Ba3Sc2Cu2O5S2 (I4/mmm): theory against experiment

Lattice constant a. Experiment gives 4.145 Å (synchrotron powder XRD). Calculations give 4.135 Å with DFT-HSE06 and 4.137 Å with DFT-r2SCAN.

Lattice constant c. In the lab it is 27.136 Å (powder XRD) and 27.124 Å (synchrotron powder XRD). Calculations give 27.28 Å with DFT-HSE06 and 27.25 Å with DFT-r2SCAN.

Band gap. Measurements give 3.27 eV (powder, diffuse reflectance) and 3.24 eV (powder, diffuse reflectance). Calculations give 2.27 eV with PBEsol+U, 1.68 eV with vdW-DF3-opt2, 1.90 eV with WC, 1.57 eV with DFT (LDA), 5.89 eV with r2SCAN50, 2.02 eV with DFT-r2SCAN, 3.53 eV with HISS, 2.01 eV with r2SCAN+D3(BJ)-ATM, 3.18 eV with evGW@r2SCAN, 2.19 eV with LAK, 3.27 eV with GW (G₀W₀@HSE06), 2.99 eV with DFT-HSE06, 2.16 eV with GAM and 1.61 eV with DFT-PBEsol.